Calculated properties

MgCdZnSe<sub>3</sub> (Cm, #8); DFT (r2SCAN); lattice constant a: 13.87 Å; lattice constant b: 4.168 Å; lattice constant c: 5.930 Å
Mg<sub>12</sub>In<sub>3</sub>Bi (P4/mmm, #123), substitutional Zn on the Mg site (Zn<sub>Mg</sub>) (site 1 of 5), 1-in-24 replacement; DFT (r2SCAN); lattice constant a: 4.469 Å; lattice constant c: 17.91 Å; mean distance from the doped site to its 12 nearest neighbours: 3.095 Å; change in volume per atom: -1.069 %
YZnAsO (R-3m, #166); DFT (r2SCAN); lattice constant a: 3.950 Å; lattice constant c: 30.89 Å
TiB2 (P-3m1), Mn substituting for Ti, 1 in 18; DFT (r2SCAN); lattice constant a: 3.024 Å; lattice constant c: 3.221 Å; mean distance from the doped site to its 12 nearest neighbours: 2.377 Å; change in volume per atom: -0.099 %
Ga<sub>5</sub>Al<sub>3</sub>P<sub>5</sub>As<sub>3</sub> (P1, #1), substitutional Si on the Al site (Si<sub>Al</sub>) (next to 1 As, 1 Ga and 2 P), 1-in-6 replacement; DFT (r2SCAN); lattice constant a: 3.908 Å; lattice constant b: 6.763 Å; lattice constant c: 13.21 Å; mean distance from the doped site to its 4 nearest neighbours: 2.388 Å; change in volume per atom: -0.733 %
barium samarium copper oxide (Ba2SmCu3O6) (P4/mmm), substitutional nitrogen on the oxygen site (5-fold site), substituted fraction x = 1/24; DFT (PBEsol); lattice constant a: 3.848 Å; lattice constant c: 11.84 Å; mean distance from the doped site to its nearest neighbour: 1.750 Å; change in volume per atom: 0.329 %
ScBiRu2O6 (R3); DFT (r2SCAN); lattice constant a: 5.463 Å; lattice constant c: 13.71 Å
MoPd<sub>5</sub> (Cmmm, #65); DFT (r2SCAN); lattice constant a: 3.922 Å; lattice constant b: 11.66 Å; lattice constant c: 3.910 Å
L21 Co<sub>2</sub>FeAl, substitutional Pt on the Fe site (Pt<sub>Fe</sub>), 1-in-8 replacement; DFT (PBEsol); lattice constant a: 5.655 Å; mean distance from the doped site to its 8 nearest neighbours: 2.503 Å; change in volume per atom: 1.520 %
A15 Nb3Ge (Pm-3n), Re substituting for Nb, 1 in 24; DFT (r2SCAN); lattice constant a: 5.132 Å; mean distance from the doped site to its 14 nearest neighbours: 2.957 Å; change in volume per atom: -0.869 %
Sc5MnCu4 (P4/mmm); DFT (PBEsol); lattice constant a: 3.174 Å; lattice constant c: 16.20 Å; density: 5.432 g/cm³; mean distance to the nearest neighbour: 2.759 Å; shortest distance between two atoms: 2.730 Å
BaPtIrGe<sub>2</sub> (I-4m2, #119); DFT (PBEsol); lattice constant a: 4.076 Å; lattice constant c: 12.72 Å
PtNi<sub>3</sub> (R-3m, #166); DFT (r2SCAN); lattice constant a: 5.122 Å; lattice constant c: 6.283 Å; density: 12.95 g/cm³; mean distance to the nearest neighbour: 2.561 Å; mean distance from Pt to its 12 nearest neighbours: 2.562 Å
LiNi<sub>2</sub>P<sub>2</sub> (I4/mmm, #139); DFT (r2SCAN); lattice constant a: 3.739 Å; lattice constant c: 9.125 Å; vs experiment: a = 3.764, c = 9.202 Å (diffraction)
Cd<sub>4</sub>Zn<sub>2</sub>S<sub>3</sub>Te<sub>3</sub> (P1, #1), substitutional Au on the Cd site (Au<sub>Cd</sub>) (site 3 of 4), 1-in-8 replacement; DFT (PBEsol); lattice constant a: 4.154 Å; lattice constant b: 7.474 Å; lattice constant c: 11.16 Å; mean distance from the doped site to its 4 nearest neighbours: 2.531 Å; change in volume per atom: -1.649 %
Mg<sub>2</sub>Cd<sub>2</sub>HgTe<sub>5</sub> (C2, #5); hybrid DFT (HSE06); lattice constant a: 14.56 Å; lattice constant b: 6.523 Å; lattice constant c: 10.30 Å
La5Ni2Al (Fmmm), Cu substituting for Ni, 1 in 8; DFT (PBEsol); lattice constant a: 11.24 Å; lattice constant b: 11.15 Å; lattice constant c: 13.29 Å; mean distance from the doped site to its 9 nearest neighbours: 3.057 Å; change in volume per atom: 0.662 %
Fe5Si3 (I4/mcm), Ge substituting for Si (next to 8 Fe and 2 Si), 1 in 12; DFT (PBEsol); lattice constant a: 8.762 Å; lattice constant c: 4.571 Å; mean distance from the doped site to its 10 nearest neighbours: 2.375 Å; change in volume per atom: 0.900 %
L12 trinickel aluminide, substitutional Rh on the Al site (Rh<sub>Al</sub>), 1-in-8 replacement; DFT (r2SCAN); lattice constant a: 3.536 Å; mean distance from the doped site to its 12 nearest neighbours: 2.507 Å; change in volume per atom: 0.809 %
FeN<sub>4</sub> (iron tetranitride) (P-1, #2), substitutional C on the N site (C<sub>N</sub>) (3-fold site), 1-in-28 replacement; DFT (r2SCAN); lattice constant a: 2.932 Å; lattice constant b: 3.758 Å; lattice constant c: 3.809 Å; mean distance from the doped site to its 2 nearest neighbours: 1.346 Å; change in volume per atom: 0.546 %
Mn<sub>3</sub>In<sub>2</sub>Al (P2/m, #10); DFT (r2SCAN); lattice constant a: 4.132 Å; lattice constant b: 3.949 Å; lattice constant c: 6.561 Å; density: 6.888 g/cm³; mean distance to the nearest neighbour: 2.809 Å; mean distance from In to its 12 nearest neighbours: 2.903 Å
AcOH (F-43m, #216), substitutional N on the O site (N<sub>O</sub>), 1-in-8 replacement; DFT (r2SCAN); lattice constant a: 5.909 Å; mean distance from the doped site to its 4 nearest neighbours: 2.576 Å; change in volume per atom: 0.411 %
Cu<sub>5</sub>Al<sub>2</sub> (R-3m, #166); DFT (r2SCAN); lattice constant a: 2.659 Å; lattice constant c: 42.85 Å; density: 7.059 g/cm³; mean distance to the nearest neighbour: 2.543 Å; shortest distance between two atoms: 2.528 Å
Cu<sub>4</sub>Ga<sub>3</sub>AlO<sub>8</sub> (P-3m1, #164), substitutional N on the O site (N<sub>O</sub>) (site 1 of 4), 3.12% N substitution; DFT (r2SCAN); lattice constant a: 2.940 Å; lattice constant c: 22.78 Å; mean distance from the doped site to its 4 nearest neighbours: 1.902 Å; change in volume per atom: 0.197 %
Na2LiAu3 (P63/mmc), Ag substituting for Na, 1 in 12; DFT (r2SCAN); lattice constant a: 5.540 Å; lattice constant c: 8.594 Å; mean distance from the doped site to its 16 nearest neighbours: 3.195 Å; change in volume per atom: -1.012 %
La<sub>6</sub>NbO<sub>12</sub> (R-3, #148), substitutional Ca on the La site (Ca<sub>La</sub>), 1-in-12 replacement; DFT (r2SCAN); lattice constant a: 10.29 Å; lattice constant c: 9.887 Å; mean distance from the doped site to its 7 nearest neighbours: 2.479 Å; change in volume per atom: -0.880 %
Zn<sub>4</sub>SnGeO<sub>8</sub> (I-4m2, #119); DFT (PBEsol); lattice constant a: 6.015 Å; lattice constant c: 8.504 Å
Mn<sub>2</sub>ZnGa (Fm-3m, #225); DFT (r2SCAN); lattice constant a: 6.100 Å; density: 7.168 g/cm³; mean distance to the nearest neighbour: 2.642 Å; shortest distance between two atoms: 2.642 Å
orthorhombic calcium titanium trioxide (Pnma, #62), substitutional Lu on the Ca site (Lu<sub>Ca</sub>), 1-in-8 replacement; DFT (r2SCAN); lattice constant a: 5.467 Å; lattice constant b: 7.618 Å; lattice constant c: 5.343 Å; mean distance from the doped site to its 8 nearest neighbours: 2.397 Å; change in volume per atom: -0.143 %
In<sub>3</sub>AsSSe<sub>2</sub> (Pmn2<sub>1</sub>, #31), substitutional Ge on the As site (Ge<sub>As</sub>), 1-in-4 replacement; DFT (r2SCAN); lattice constant a: 4.075 Å; lattice constant b: 16.65 Å; lattice constant c: 6.045 Å; mean distance from the doped site to its 4 nearest neighbours: 2.590 Å; change in volume per atom: 0.038 %
A15 Mo3Ge (Pm-3n), Al substituting for Ge, 12.5% Al; DFT (r2SCAN); lattice constant a: 4.941 Å; mean distance from the doped site to its 12 nearest neighbours: 2.763 Å; change in volume per atom: 0.036 %
tungsten vanadium sulfide (WVS4) (P-6m2), substitutional iron on the vanadium site, substituted fraction x = 1/4; rev-vdW-DF2; lattice constant a: 3.145 Å; lattice constant c: 12.10 Å; mean distance from the doped site to its 6 nearest neighbours: 2.295 Å; change in volume per atom: -1.290 %